Simulation summary

Boltzmann equation in the hybrid HSE06 predicts that Cu3PSe2S2 (C2) (temperature: 300) has a HSE06-BTE ⟨κl⟩ at 300 K of 2.24 W/mK, a smallest eigenvalue of κ_lat (HSE06, phonon BTE, T = 300 K) of 1.91 W/mK, a ratio of maximum to minimum directional lattice thermal conductivity at 300 K from the Boltzmann transport equation with HSE06 of 1.36, a phonon ⟨Γ/ω⟩ at 300 K (HSE06, BTE) of 4.82 % and a coherence (tunnelling) conductivity normalised to total κL at 300 K (HSE06 + BTE) of 5.68 %. r2SCAN meta-GGA predicts that BaCu2(AsO4)2 (P21/c) has a volume of 14.0 A^3/atom. In the lab, it shows a volume of 13.88 Å³/atom (diffraction).